CsSnCl3 (space group #160)
functional: r2SCAN+rVV10
volume per atom: 34.0 Å³ per atom
experimental value: CsSnCl3 (Pm-3m): volume = 33.35 Å³/atom (diffraction)

K2BaWO5 (space group #85)
functional: PBE
volume per atom: 17.5 Å³ per atom

AgMnO2 (space group #12)
functional: r2SCAN+U
volume per atom: 12.6 Å³ per atom

MgSeO3·6H2O (space group #146)
functional: r2SCAN+rVV10
volume per atom: 8.3 Å³ per atom

Sr(N3)2 (space group #15)
functional: r²SCAN
volume per atom: 15.0 Å³ per atom

LaOsGe3 (space group I4mm)
functional: r²SCAN
volume per atom: 20.2 Å³ per atom

Si2ON2 (space group #44)
functional: r2SCAN+rVV10
volume per atom: 11.8 Å³ per atom
experimental value: Si2ON2 (Cmc21): volume = 11.81 Å³/atom (diffraction)

KClO4 (space group #62)
functional: r²SCAN
volume per atom: 14.9 Å³ per atom
experimental value: volume = 14.80 Å³/atom (120 K, diffraction)